DFT results

Within PBEsol, HgCdPdEu (#216) (on the lattice of EuPdCdZn) is found to have a density of states within about 0.2 eV of the Fermi level of 1.284 states/eV per atom, a mean Fermi velocity of 2.821 10⁵ m/s, a spin polarisation near the Fermi level of 59.46 % and a largest spin moment on one atom of 6.465 μB.
Within PET-OMat-S (machine-learned potential), Ni5Co6Rh (#156) is found to have a bulk modulus of 192 GPa.
Within r²SCAN, In2Ni3Cu3Sb2 (#25) (remark: doubtful: the k-mesh, or the interpolation on it, may be too coarse) is found to have a density of states within about 0.2 eV of the Fermi level of 0.355 states/eV per atom.
In the lab, unstrained MoP (P-6m2) shows a highest zone-centre phonon of 409 cm⁻¹ (single crystal, Raman at room temperature). Within PBEsol, MoP (#187) (-1.2% biaxial strain in the (0001) plane) (remark: without LO-TO splitting) is found to have a highest zone-center phonon of 423 cm⁻¹.
Experiment gives BP (F-43m) a Poisson's ratio of 0.19. Experiment gives BP (sphalerite (L.T.), F-43m) a microindentation hardness of 37 GPa. Within PBE, wurtzite BP is found to have an elastic constant C33 of 451.1 GPa, an elastic constant C44 of 134.6 GPa, a Poisson's ratio (Hill average) of 0.124, a Vickers hardness (empirical estimate) of 24.61 GPa, a longitudinal speed of sound in a polycrystal of 11.34 km/s and a transverse speed of sound in a polycrystal of 7.428 km/s.
As measured, Sb2SeTe2 (alloy, R-3m) has a band gap of 0.24 eV (300 K, infrared transmission). Sb2SeTe2 (#160) was studied in PBE+D3(BJ), where its theoretical smallest direct gap equals 0.195 eV.
PdPtFe (#156) was studied in PBEsol (remark: not the ground state), where its density of states within about 0.2 eV of the Fermi level equals 0.791 states/eV per atom, its mean Fermi velocity equals 4.517 10⁵ m/s, its spin polarisation near the Fermi level equals -51.81 % and its largest spin moment on one atom equals 2.979 μB.
In3PAs2 (Imm2) was studied in PBE (remark: doubtful), where its shear modulus (Hill average) equals 26.26 GPa, its Young's modulus (Hill average) equals 67.39 GPa, its Poisson's ratio (Hill average) equals 0.283, its Vickers hardness (empirical estimate) equals 3.965 GPa, its longitudinal speed of sound in a polycrystal equals 4.127 km/s and its transverse speed of sound in a polycrystal equals 2.269 km/s.
Within PBEsol, ordered Ba0.5Sr0.5MnO3 (#187) (spins ferromagnetic) is found to have a volume of 12.8 Å³ per atom.
InGa4P2Sb3 (R3m) was studied in r2SCAN+rVV10 (remark: doubtful), where its density of states within about 0.2 eV of the Fermi level equals 0.022 states/eV per atom.
NiMn3N (#123) was studied in r²SCAN, where its density of states within about 0.2 eV of the Fermi level equals 0.759 states/eV per atom, its spin polarisation near the Fermi level equals -6.11 % and its largest spin moment on one atom equals 3.786 μB.
Within PBEsol, BiTl2SbTe4 (#12) is found to have a lattice constant a of 15.59 Å, a lattice constant b of 4.458 Å, a lattice constant c of 7.723 Å, a density of 7.842 g/cm³, a mean distance to the nearest neighbour of 3.143 Å and a β of the conventional cell of 99.48 °.